Formula  Symmetry  Case  Functional  Remark  Result  experimental value
GaAs  P6$_{3}$mc  slip by 1/3[1$\bar{1}$00] on the (0001) plane, slip between the closely spaced atomic planes (glide set)  PBEsol on r2SCAN geometries  not checked against measurements  γ$_{us}$ (normal relaxation only) 1277 mJ/m²; generalized stacking fault energy (GSFE) at the end of the slip path, relaxed only normal to the fault plane -29.3 mJ/m²  -
ScGe  Cmcm  -  RPBE  -  a-axis lattice constant 4.0662 Å; b-axis length 10.2264 Å; length of lattice vector c 3.8202 Å  a = 4.007, b = 10.06, c = 3.762 Å (powder, diffraction, on the paper's own axes)
the reaction SiBr2I2* → SiBrI2* + Br* on Si-terminated C54-TiSi2(111)  -  -  harmonic transition-state theory on rev-vdW-DF2  this method missed its lab check on barriers; the path may rise further; only an estimate, as no saddle converged; further bonds break past the saddle  log₁₀ of the forward rate constant k$_{f}$ (s⁻¹) at 200 °C 9.8; log₁₀ of the forward rate constant k$_{f}$ (s⁻¹) at 300 °C 10.4; log₁₀ of the forward rate constant k$_{f}$ (s⁻¹) at 400 °C 10.8; log10 of the backward rate constant in site⁻¹ s⁻¹ at 300 °C and unit coverages 0.2; log10 of the reaction probability per incident gas molecule at 300 °C -1.6  -
amorphous In-Ga-Zn-O (In:Ga:Zn = 1:1:2)  -  Zn atom (bonded to 4 O; 3.17 Å from the defect) at an O vacancy (charge 0; the missing O was bonded to 1 Ga and 2 Zn; nearest metals Ga at 1.5 Å, Zn at 1.6 Å, Zn at 1.7 Å, Zn at 3.2 Å and Ga at 3.3 Å)  r2SCAN  such values missed their lab check; a learned potential made the glass  nuclear quadrupole coupling constant C_Q of ⁶⁷Zn -24.4 MHz; quadrupole asymmetry parameter η 0.24  -
bare, unpassivated ($\bar{1}$11) surface of the monoclinic polymorph of HfO$_{2}$  -  C atom (bonded to 2 H, C and Ga; C-C 1.53 Å, C-Ga 1.98 Å) of intact adsorbed GaEt3, adsorption density 0.76 nm⁻²  r2SCAN ΔSCF on r2SCAN+rVV10 geometries  its lab check passed, but had no case like this  C 1s BE (vs. E$_{vac}$ of the adsorbate-free surface, one-point calibration to experiment) 288.34 eV  -
Mo(PF$_{3}$)$_{2}$* on Si-terminated t-MoSi$_{2}$(112)  -  -  optB88-vdW//rev-vdW-DF2  the same calculation in rev-vdW-DF2 missed its lab check  formation energy (reference phases: Mo(s), HF(g), PH$_{3}$(g), H$_{2}$(g)) -5.67 eV  -
gas-phase insertion reaction of SiH$_{2}$ with Si$_{2}$H$_{6}$ giving Si$_{3}$H$_{8}$  -  -  r2SCAN-D4 on a saddle from the learned potential OrbMol-v2  not checked against measurements; DFT didn't confirm this saddle  electronic energy of the singlet transition state relative to the separated reactants -95.0 kJ/mol  -
elementary step *AlH → *Al + *H on Mo(110)  -  -  harmonic transition-state theory on optB88-vdW//rev-vdW-DF2  the same calculation in rev-vdW-DF2 missed its lab check on barriers  log₁₀ of the forward rate constant k$_{f}$ (s⁻¹) at 200 °C 11.5; log₁₀ of the forward rate constant k$_{f}$ (s⁻¹) at 300 °C 11.7; log₁₀ of the forward rate constant k$_{f}$ (s⁻¹) at 400 °C 11.9; log10 of the backward rate constant in site⁻¹ s⁻¹ at 300 °C and unit coverages 9.2  -
cleavage of fluorine from surface-bound PF$_{2}$, with PF and F both staying adsorbed, on CoSi$_{2}$(111) terminated by silicon  -  -  harmonic transition-state theory on r2SCAN+rVV10//rev-vdW-DF2  the same calculation in rev-vdW-DF2 missed its lab check on barriers  log₁₀ of the forward rate constant k$_{f}$ (s⁻¹) at 200 °C 4.4; log₁₀ of the forward rate constant k$_{f}$ (s⁻¹) at 300 °C 5.9; log₁₀ of the forward rate constant k$_{f}$ (s⁻¹) at 400 °C 7.0; log10 of the backward rate constant in site⁻¹ s⁻¹ at 300 °C and unit coverages 0.1  -
aqueous equilibrium [Ga(H2O)6]³⁺ + P2O7⁴⁻ ⇌ [Ga(HP2O7)(OH)(H2O)3]⁻ + 2 H2O  -  ligand, in any protonation state: pyrophosphate  PBE0-D3(BJ)/SMD//B3LYP-D4 with no outer waters  the same calculation in ωB97M-V/SMD missed its lab check; the method's mean absolute error on like measurements is 8.8 log units  log K for binding at 25 °C 49.1  -
reaction of H$_{2}$O$_{2}$ with SiH(GeH$_{3}$)$_{2}$(SiH$_{3}$) in water to give H$_{2}$O and SiH(GeH$_{3}$)$_{2}$(OSiH$_{3}$)  -  1 M in pure H2O, no dissociation, no explicit solvent waters  PBE0-D3(BJ)/SMD//B3LYP-D4  checked against only a few measurements  free-energy change ΔG from reactants to products at 25 °C -454.3 kJ/mol  -
an isolated pair of neutral He and Ne atoms  -  lowest electronic state found, head-on collision, by centre-of-mass energy  scalar-relativistic MP2  the same calculation in r2SCAN missed its lab check on noble gases' repulsion below 80 eV  internuclear separation at closest approach for E = 1 eV 1.546 Å; internuclear separation at closest approach for E = 3 eV 1.295 Å; internuclear separation at closest approach for E = 10 eV 1.010 Å; internuclear separation at closest approach for E = 30 eV 0.720 Å; internuclear separation at closest approach for E = 100 eV 0.4143 Å; internuclear separation at closest approach for E = 300 eV 0.2607 Å  -
freestanding (0001)-oriented film of wurtzite ZnO (P63mc, 3 cation layers thick)  -  (2×2) cell, F⁻(ads) on the + face, H⁺(ads) on the − face, 2 of each per 36 Å²  one-shot HSE06 on r2SCAN+rVV10 orbitals and geometries  not checked against measurements; sensitive to the arrangement of H; the k-mesh can miss a band edge  bulk-based EA of the positively polarized surface 5.24 eV; E$_{ea}$ relative to the bulk conduction-band edge (negatively polarised face) 3.47 eV  -
B2 ZrOs  -  r²SCAN geometry  r2SCAN + Boltzmann transport with a constant mean free path  this method missed its lab check  1/(e·abs(mean R$_{H}$)) at 295 K 1.84 ×10²² cm⁻³; 295 K Hall mobility per nm of MFP 1.72 cm2/V·s  -
Cl substituting for Ni at the (101) twin boundary in MnP-type NiSi  -  0.99 solute atoms per nm²  r2SCAN  not checked against measurements; a lower structure may exist  segregation energy at the most favourable site relative to the corresponding bulk NiSi site, negative if bound -2.90 eV  -
hydroxylated m-ZrO$_{2}$($\bar{1}$11) with 4.5 bridging OH groups per nm²  -  reaction O-Zr(NMe2)3* + O3 → O-Zr(NMe2)2(NMeCH2-OOOH)* (oxidant's insertion; following O-H* + Zr(NMe2)4 → O-Zr(NMe2)3* + HNMe2; the grafted Zr is bonded to two O of the surface), 1.33 nm² supercell  rev-vdW-DF2//r2SCAN+rVV10  not checked against measurements  energy of reaction, from isolated reactants to product -1.97 eV; ΔE$_{rxn}$ from the separated reactants to the product, at the most favourable site found -2.31 eV  -
V$_{3}$Zn$_{2}$N  P4$_{1}$32  r²SCAN geometry  r2SCAN + Boltzmann transport with a constant relaxation time  this method missed its lab check on Hall coefficients for a constant mean free path  weak-field ordinary Hall coefficient at 295 K -16.3 ×10⁻¹⁰ m³/C  -
B2 ScRu  Pm-3m  (111) top surface, current along [10-1], single crystal with fully diffuse surfaces  r2SCAN + a Boltzmann size-effect model  not checked against measurements; its bulk resistivity comes from a calculation that missed its lab check  electrical resistivity at T = 295 K for a square cross-section interconnect line with 5 nm width 21.6 μΩ·cm; electrical resistivity at T = 295 K for a square cross-section interconnect line with 10 nm width 14.1 μΩ·cm; electrical resistivity at T = 295 K for a square cross-section interconnect line with 20 nm width 10.3 μΩ·cm  -
amorphous In-Ga-Zn-O (In:Ga:Zn = 3:1:2)  -  O atom (neighbours Zn at 1.89 Å (which has 4 O), Zn at 1.99 Å (5 O), In at 2.15 Å (5 O), In at 2.39 Å (4 O); 3.57 Å from the defect) at an O vacancy (charge 0; the missing O was bonded to 2 In and 1 Ga; nearest metals In at 1.7 Å, In at 1.9 Å, Ga at 2.3 Å, In at 3.3 Å and In at 3.7 Å)  r2SCAN  such values missed their lab check; a learned potential made the glass; it may ionize in a larger cell  NQCC C_Q for ¹⁷O 1.83 MHz; quadrupole asymmetry parameter η 0.84  -
ZrO$_{2}$ (Pca2₁) doped with Ti at 6.25% of the cation sublattice  -  ε = +3% (biaxial), (111) film, Zr$_{30}$Ti$_{2}$O$_{64}$ SQS supercell, uniform P reversal, spacer and polar layers trading places  r2SCAN+rVV10  the polar phase is strongly distorted  mean anion displacement between the two polarization states, relative to the cations 0.395 Å; path-averaged Z* per anion -1.93 e  -
reaction Ru(C6H6)(tmm)* → Ru(cyclo[CCHCHCHCHCH])(tmm)* + H* on Ru(0001)  -  tmm: trimethylenemethane  harmonic transition-state theory on r2SCAN+rVV10//rev-vdW-DF2  the same calculation in rev-vdW-DF2 missed its lab check on barriers  log₁₀ of the forward rate constant k$_{f}$ (s⁻¹) at 200 °C 6.6; log₁₀ of the forward rate constant k$_{f}$ (s⁻¹) at 300 °C 7.7; log₁₀ of the forward rate constant k$_{f}$ (s⁻¹) at 400 °C 8.4; log10 of the backward rate constant in site⁻¹ s⁻¹ at 300 °C and unit coverages -24.2; log10 of the reaction probability per incident gas molecule at 300 °C 0.0  -
Si  -  B$_{i}$ defect, chemical potentials referenced to the elemental phases  HSE06  a lower state may be missing; not checked against measurements  formation energy at the VBM for charge state -1 4.88 eV  -
silyl-transfer reaction TaF$_{5}$ + SiH$_{2}$Cl$_{2}$ → Ta(SiHCl$_{2}$)F$_{4}$ + HF in the gas phase  -  -  ωB97X-D3(BJ)  -  ΔS$_{rxn}$ at 298 K and 1 bar 2.2 J/(mol K); reaction zero-point energy change ΔE$_{ZPE}$ -1.9 kJ/mol  -
an isolated pair of neutral Na and Cu atoms  -  lowest electronic state found, classical scattering by the repulsive part of the potential, Na striking Cu at rest, by laboratory energy  scalar-relativistic r2SCAN  not checked against measurements  nuclear stopping cross section at 136 eV 144 eV Å²; nuclear stopping cross section at 409 eV 254 eV Å²; nuclear stopping cross section at 1362 eV 399 eV Å²; nuclear stopping cross section at 4085 eV 550 eV Å²  -
GaN  -  K$_{i}$ defect  DD-RSH-CAM + a hydrogenic model with r2SCAN's band mass  a lower state may be missing; this method missed its lab check  ε(+1/0) − E$_{v}$ 3.61 eV; E$_{c}$ − ε(+1/0) 0.03 eV  -
Hf$_{0.5}$Zr$_{0.5}$O$_{2}$:Ca (Pca2₁, 6.25% cation-site substitution, 3.12% of O sites vacant for charge balance)  -  (001) film with ε$_{xx}$ = ε$_{yy}$ = +2% in the film plane, one quasirandom Hf$_{15}$Zr$_{15}$Ca$_{2}$O$_{62}$ supercell, monodomain, index 1 for the long axis, index 3 for the polarization direction relative to fluorite  PBEsol  not checked against measurements  piezoelectric constant e$_{33}$ -1.68 C/m²; piezoelectric constant e$_{31}$ -2.23 C/m²; piezoelectric constant e$_{32}$ -1.77 C/m²; piezoelectric constant e$_{15}$ -0.48 C/m²; piezoelectric constant e$_{24}$ 0.44 C/m²  -
Al5 cluster on Cu(111)  -  most stable cluster geometry obtained, surface reaction not included  r2SCAN+rVV10  this method missed its lab check; a larger cell may hold a lower, longer shape  average adatom–adatom binding energy per atom of the cluster, isolated-adatom reference (positive = attractive) 0.45 eV; energy required to detach a single atom from the cluster onto the bare surface as an isolated adatom 0.91 eV; ΔE per atom relative to bulk metal -0.04 eV; per-atom atomisation energy of the adsorbed cluster into gas-phase atoms, leaving the clean slab 3.78 eV; reaction energy for dissociation into adsorbed fragments of 3 and 2 atoms 1.12 eV  -
gaseous FeCp(CO)  -  name: carbonyl(cyclopentadienyl)iron  ωB97M-V without VV10//ωB97X-D3(BJ)  not checked against measurements  static isotropic electronic polarizability α$_{iso}$ 15.0 Å³  -
gaseous Ru(cymene)(chd)  -  10 Pa in 100 Pa of N2, chd: 1,3-cyclohexadiene, cymene: p-cymene  unimolecular rate theory on r2SCAN-D4//PBE0-D3(BJ)  the same calculation in ωB97M-V missed its lab check on main-group rates; faster routes may be missing  log k upper limit (base 10, k in s⁻¹) for total one-step unimolecular decomposition at 100 °C -20.4; log k upper limit (base 10, k in s⁻¹) for total one-step unimolecular decomposition at 200 °C -11.9; log k upper limit (base 10, k in s⁻¹) for total one-step unimolecular decomposition at 300 °C -6.4; log k upper limit (base 10, k in s⁻¹) for total one-step unimolecular decomposition at 400 °C -2.5; temperature where the upper bound to the summed rate of one-step unimolecular decomposition pathways equals 0.01 s⁻¹ 415 °C  -
beta-Si$_{3}$N$_{4}$  -  H$_{i}$–O$_{i}$ pair, M$_{tot}$ = 1 μ_B at q = -2, M$_{tot}$ = 0 μ_B at q = -3, metastable state at q = -2  DD-r2SCAN  one charge is never the lowest (negative U); the pair isn't bound at some charges  ε(−2/−3) − E$_{v}$ 3.24 eV; E$_{c}$ − ε(−2/−3) 3.71 eV  -
the reaction CH3CCHCCH2* → CH3CCHCCH* + H* on Co/Si-terminated CoSi(100)  -  -  harmonic transition-state theory on rev-vdW-DF2  this method missed its lab check on barriers  log₁₀ of the forward rate constant k$_{f}$ (s⁻¹) at 200 °C 10.8; log₁₀ of the forward rate constant k$_{f}$ (s⁻¹) at 300 °C 11.2; log₁₀ of the forward rate constant k$_{f}$ (s⁻¹) at 400 °C 11.5; log10 of the backward rate constant in site⁻¹ s⁻¹ at 300 °C and unit coverages 9.8  -
bixbyite In$_{2}$O$_{3}$  -  Zn$_{In}$ defect, charge 0, spin 1/2, on the In site with 6 O at a mean 2.19 Å, about C2 symmetry, nucleus: Zn with 6 O at 2.10 to 2.20 Å, part of the defect, 2.1 Å from the atom with the most spin  HSE06  a lower, rearranged state exists; the isotropic part lacks core polarization  isotropic part of the zinc-67 hyperfine coupling -44.8 MHz; ⁶⁷Zn anisotropic hyperfine constant b (A∥ = a + 2b) -2.75 MHz  -